DFT results

Ti-Au-Zn-Ga compound TiAuZnGa (space group P-1, No. 2)
functional: DFT (PBEsol)
bulk modulus: 135 GPa

W-Ir-Pt compound W2Ir9Pt (space group P4/mmm, No. 123), neutral iridium-on-platinum antisite, 48 atoms per supercell
functional: HSE06 hybrid DFT
density of states within about 0.4 eV of the Fermi level: 0.464 states/eV per atom

Heusler MnFe2Al (space group Fm-3m)
functional: vdW-DF-cx
remark: not the ground state
magnetic moment: 0.51 μB per atom
measured: saturation moment per atom 0.395 μB (magnetization)

NbMo3Se4Te4 (space group P3m1, No. 156), substitutional iodine impurity at the tellurium site (site 2 of 4), 6.25% I substitution
functional: r²SCAN+rVV10
density of states within about 0.4 eV of the Fermi level: 0.238 states/eV per atom

Sr3BeN2O (space group P4/mmm, No. 123), substitutional gallium impurity at the beryllium site, sublattice concentration 1/4
functional: r2SCAN meta-GGA
substitution energy: 2.32 eV

K2SnZrSe4 (space group P2/m), neutral Se vacancy (next to 3 K, 1 Sn and 2 Zr), 32-atom cell
functional: DFT (PBEsol)
remark: doubtful: the moment doesn't fit the electron count, so bands are partly filled on this k-mesh
net spin moment of the cell: 1.329 μB
largest spin moment on one atom: 0.144 μB

Ta-Mo-Ru-Co compound Ta4Mo2RuCo (space group R-3m, No. 166), substitutional vanadium impurity at the molybdenum site, sublattice concentration 1/8
functional: r2SCAN meta-GGA
remark: doubtful
substitution energy: 0.42 eV

Nb-Mn-Co-Al compound Nb3Mn5Co3Al (space group P3m1, No. 156), neutral vacant manganese site (next to 3 Co and 3 Mn), 36 atoms per supercell
functional: DFT (PBEsol)
mean outward shift of the defect site's first shell of neighbours: -0.054 Å
largest shift of a host atom: 0.088 Å

InGa3As2Sb2 (space group C2, No. 5), neutral vacant indium site, 32-atom supercell, referenced to the pure elements
functional: r2SCAN meta-GGA
formation energy: 2.88 eV

ordered Sn0.5Ge0.25Si0.25 (space group P63mc, No. 186), substitutional bismuth impurity at the tin site (next to 1 Ge and 3 Sn), sublattice concentration 1/16
functional: r2SCAN meta-GGA
density of states within about 0.4 eV of the Fermi level: 0.246 states/eV per atom

trinickel aluminide (Ni3Al) (space group Pmmn, No. 59), (001) surface, 12.8 Å thick
functional: DFT-LDA
work function: 4.93 eV

Ga3BP4 (space group Amm2, No. 38)
functional: DFT (PBEsol)
volume: 18.8 Å³ per atom

Au5Sn2Sb2 (space group C2/m)
functional: DFT (PBEsol)
remark: without LO-TO splitting
highest zone-center phonon: 142 cm⁻¹

W-Pt-In compound WPt9In2 (space group P4/mmm, No. 123), neutral platinum-on-indium antisite, 24-atom supercell, referenced to the pure elements
functional: MACE-MPA-0 (machine-learned potential)
formation energy: 1.56 eV

A15 Nb3Pt, substitutional ruthenium impurity at the platinum site, 12.5% Ru substitution
functional: r2SCAN meta-GGA
density of states within about 0.4 eV of the Fermi level: 0.978 states/eV per atom

Sr2CrN3 (space group P-1), (001) surface, 6.0 Å film
functional: r²SCAN+rVV10
ionization energy: 3.33 eV